According to r2SCAN+D3(BJ), MgSnO2 in Pm has a volume of 15.7 Å³/atom. According to SevenNet-0 (machine-learned potential), Na2O in Pn-3m has a volume of 20.7 Å³/atom. In experiments on Na2O (Fm-3m), the volume is 14.25 Å³/atom (diffraction). According to PBEsol, NaCdBO3 in C2/c has a mean electron effective mass of 0.44 m_e. At the PBE+U level, RbV3Ge2O9 in P63/mmc shows a volume of 14.5 Å³/atom. According to MACE-MPA-0 (machine-learned potential), GaAlNP in Pmm2 has a formation energy of -0.54 eV/atom. At the r2SCAN level, Li2MoNi3O8 in P63mc shows a largest spin moment on one atom of 1.160 μB. At the PBEsol level, MgSnN2 in R3m shows a lowest optical phonon at the zone centre (negative if imaginary) of 118.7 cm⁻¹. According to r2SCAN, 3C-SiC in F-43m has an energy relative to the R3m structure of -0.65 meV/atom. According to PBEsol, Fe3Co2O5 in R-3m (-1.5% uniaxial strain along [0001], other dimensions held) (remark: doubtful) has a net magnetic moment of 1.78 μB/atom. At the LDA level, Hf3S3Te2Se in P31m (+2% uniaxial strain along [11-20]) (remark: doubtful) shows a density of states within about 0.2 eV of the Fermi level of 0.095 states/eV per atom. According to PET-OMat-S (machine-learned potential), CuAl4 in Ccce has a formation energy of 0.01 eV/atom. At the HSEsol level, CdZnO2 in P3m1 (+1.5% (10-10) biaxial strain) (remark: doubtful: it includes the strain energy of another functional's geometry) shows an energy relative to the unstrained cell of 7.691 meV/atom.